Calculated properties

SCAN predicts that KLiSe (P4/nmm, #129) has a V/N of 24.2 Å³/atom. Experiment gives it a volume of 24.62 Å³/atom (diffraction).
hybrid DFT (HSE06) gives AlGaS5 (I-4, #82) a V/N of 21.3 Å³/atom.
r2SCAN-L predicts that CaZr2Ni2 (I4/mmm, #139) has a V/N of 20.5 Å³/atom.
DFT-PBEsol predicts that Zn3Cd2In2S8 (F222, #22) (-2.4% (001) biaxial strain) has a V/N of 22.1 Å³/atom.
PET-MAD-S 1.6 (machine-learned potential) predicts that Ti2Al3 (P4/m, #83) has a V/N of 15.9 Å³/atom.
PET-OMAD-S (machine-learned potential) gives alpha′-Ag3In (Pm-3m, #221) (+1% [111] uniaxial strain) a V/N of 17.8 Å³/atom. Experiment gives unstrained Ag3In (Pm-3m) a volume of 17.79 Å³/atom (diffraction).
vdW-DF2 predicts that Na3Ag3Sb2 (R-3m) (-1% uniaxial strain along [0001]) has a V/N of 28.3 Å³/atom.
DFT-PBEsol gives TaMo6 (R-3m, #166) a V/N of 15.6 Å³/atom.
r2SCAN+D3(BJ) gives C2H3HgClN (P21/m, #11) a V/N of 13.8 Å³/atom.
rev-vdW-DF2 gives Ta2Sn2S7Se (P3m1) a V/N of 21.6 Å³/atom.
MS2 gives CsRbCaCl4 (I4mm, #107) (-2.4% (001) biaxial strain) a V/N of 33.4 Å³/atom.
DFT (r2SCAN) gives kesterite Cu2ZnGeS4 (I-4) (-3% biaxial strain in the (110) plane) a V/N of 17.9 Å³/atom.
DFT-PBEsol gives BaCu2Bi2 (P4/nmm, #129) a V/N of 24.7 Å³/atom.
DFT-PBEsol predicts that AgMg3Zn2 (Amm2, #38) has a V/N of 17.4 Å³/atom.
vdW-DF3-opt2 gives NaZn2AlS4 (I-42m, #121) a V/N of 21.1 Å³/atom.
DFT-PBEsol predicts that Sc3Bi2S (C2/m, #12) has a V/N of 23.0 Å³/atom.